First-principles data

Calculations on ordered BaSe0.75Te0.25 (I4/mmm) with DFT (r2SCAN) yield a lattice constant a of 6.767 Å, a lattice constant c of 13.49 Å, a density of 4.911 g/cm³, a mean distance to the nearest neighbour of 3.332 Å, a shortest distance from Ba to its first shell of neighbours of 3.261 Å and a longest distance from Ba to its first shell of neighbours of 3.486 Å.
Measurements on unstrained GeS (Pnma) find a smallest direct gap of 1.6 eV (single crystal, room-temperature absorption). Calculations on orthorhombic GeS (Pnma) (under uniaxial strain of +0.8% in the [001] direction) with r²SCANh yield a calculated smallest direct gap of 1.863 eV.